compound, space group, case, functional, result, lab value
BiTaO4, Cm, "(010) surface, 7.9 Å film", HISS, calculated smallest direct gap 5.065 eV, "bulk BiTaO4 (P-1): band gap = 2.77 eV (powder, UV-visible diffuse reflectance)"
cubic AgCu4Gd, F-43m, -, r²SCAN, density of states within about 0.4 eV of the Fermi level 0.453 states/eV per atom; spin polarisation near the Fermi level -8.30 %; largest spin moment on one atom 6.855 μB, -
Pt3Pd7, C2/m, "(100) surface, 6.9 Å film", HSEsol, calculated band gap 0.00 eV, -
rhombohedral GeO3Sn, R-3, -, HSE06, onset of strong absorption (10 per μm) 3.985 eV; reflectance at 589 nm 12.46 %; refractive index at 589 nm 2.091; extinction coefficient at 589 nm 0.000; refractive index at 193 nm 1.874; extinction coefficient at 193 nm 0.829, -